DFT results

| formula | symmetry | case | theory | remark | result | measured |
|---|---|---|---|---|---|---|
| ordered Ba0.5Sr0.5SO3 | R-3, no. 148 | - | HISS | without LO-TO splitting | highest-frequency Γ mode without LO–TO splitting 1041 cm^-1 | - |
| AgAsSe | Pnma, no. 62 | - | HSE06 | doubtful: it includes the strain energy of another functional's geometry | ΔHf -0.13 eV/atom | - |
| AgCuCdGeS4 | I-4, no. 82 | - | PET-OMAD-S+D3(BJ) (machine-learned potential) | - | incompressibility 78 GPa | - |
| V3Si5Ge | C2, no. 5 | - | GGA-PBEsol | - | volume per atom 12.7 Å^3/atom | - |
| BaCa3MgTe5 | Cm, no. 8 | - | BEEF-vdW | - | ΔHf -1.50 eV/atom | - |
| TiPd2Zn3 | P4mm, no. 99 | - | MACE-MPA-0 (machine-learned potential) | - | volume per atom 15.0 Å^3/atom | - |
| NbW3 | Immm, no. 71 | pressure: 4 GPa | HSE06 | - | softest optical mode frequency at q = 0 (negative if unstable) 161.5 cm^-1 | - |
| SrTa2O6 | Pbam, no. 55 | - | optB88-vdW | doubtful: it includes the strain energy of another functional's geometry | ΔHf -3.32 eV/atom | - |
| MnGa2Se4 | I-4 | -2.4% biaxial strain in the (001) plane | r²SCAN | without LO-TO splitting | highest-frequency Γ mode without LO–TO splitting 255 cm^-1 | unstrained MnGa2Se4 (I-4): highest zone-centre phonon = 255.3 cm⁻¹ (single crystal, 295 K, polarised Raman) |
| Tl4InBr3I2 | C2/m | - | GGA-PBEsol | - | softest optical mode frequency at q = 0 (negative if unstable) 19.32 cm^-1; one-third of the trace of the high-frequency dielectric tensor 6.046; mean long-wavelength refractive index 2.459 | - |
| L12 Mn3Ge | Pm-3m, no. 221 | uniaxial strain ∥ [001]: +2.4% | GGA-PBEsol | - | volume per atom 11.6 Å^3/atom | - |
| Cd2Hg2SSe3 | P3m1 | - | LDA | - | volume per atom 26.6 Å^3/atom | - |
| BaRuAs | P4/nmm, no. 129 | - | MACE-MPA-0 (machine-learned potential) | - | incompressibility 29 GPa | - |
| Sr3Al2MoO9 | P-3m1 | - | PET-MAD-S 1.6+D3(BJ) (machine-learned potential) | - | volume per atom 11.2 Å^3/atom | - |
| Hf2CrN3 | Immm | +1.5% biaxial strain in the (001) plane, other dimensions held | MACE-MPA-0 (machine-learned potential) | - | softest optical mode frequency at q = 0 (negative if unstable) 94.11 cm^-1 | - |
| ecandrewsite (ZnTiO3) | - | (0001)-plane biaxial strain: -1.2% | PET-OMat-S (machine-learned potential) | - | volume per atom 10.6 Å^3/atom | - |